* hexagonal Sc₄Mo₁₂N₂₁ (112̄4) (P6̄2m, #189): DFT (r2SCAN) surface energy per unit area 2.45 J/m^2
* Bi2MnS4 (C2/m): r2SCAN+rVV10 calculated density 6.11 g/cc, formation energy ΔEcp relative to the most competing phases -1 meV/atom, cohesive energy per atom 3.62 eV atom⁻¹
* tetragonal Ni₂CuH₃ (I4/mmm, #139): DFT (r2SCAN) shear modulus μ 55 GPa, Young's modulus 152 GPa
* orthorhombic Zr₃Ni₃InSb₂ (Imm2, #44): DFT (LDA) formation energy -0.73 eV atom⁻¹
* orthorhombic ditantalum pentoxide (Cmmm, #65): r2SCAN+rVV10 cell volume per atom 16.2 Å3/atom; vs measured: Ta2O5 (Pmmm): volume = 12.73 Å³/atom (diffraction)
* monoclinic In₃AlN₄ (Cm, #8): hybrid DFT (HSE06) formation energy -0.26 eV atom⁻¹
* monoclinic Ni₄GaGeSi₂ (Pm, #6): r2SCAN+rVV10 incompressibility 169 GPa
* triclinic Na₇Be₈MnSiO₄(AsO₄)₇ (P1, #1): hybrid DFT (HSE06) calculated bandgap energy 5.21 eV
* rhombohedral Zr₃NS₄ (R3̄m, #166): DFT (r2SCAN) calculated density 4.29 g/cc, formation energy ΔEcp relative to the most competing phases 138 meV/atom, cohesive energy per atom 5.95 eV atom⁻¹, DOS at EF 0.17 per eV per atom
* tetragonal FeAlSi (I4mm, #107): DFT (r2SCAN) calculated density 5.08 g/cc, formation energy ΔEcp relative to the most competing phases 39 meV/atom, cohesive energy per atom 4.54 eV atom⁻¹, DOS at EF 0.18 per eV per atom
* tetragonal TiBe₈Ge₇P₁₆ (P4̄, #81): r2SCANh calculated band gap including spin-orbit coupling 1.40 eV, calculated density 3.33 g/cc, formation energy ΔEcp relative to the most competing phases 56 meV/atom
* orthorhombic Sc₂Ru₃Ga (Cmmm, #65): DFT (r2SCAN) cell volume per atom 15.3 Å3/atom
* Ti2ZnN (Cmcm): revTPSS magnetic moment 0.00 Bohr magnetons per atom
* triclinic Ag₁₆Sn₇MoSe₈S₁₅Cl (P1, #1): hybrid DFT (HSE06) calculated minimum vertical gap between the valence and conduction bands 0.49 eV
* monoclinic CsAlTe₂ (C2/m, #12): r2SCAN+rVV10 formation energy -0.99 eV atom⁻¹
* cubic Sr₄W₃S₇ (Fm3̄m, #225): DFT (r2SCAN) shear modulus μ 27 GPa, Young's modulus 70 GPa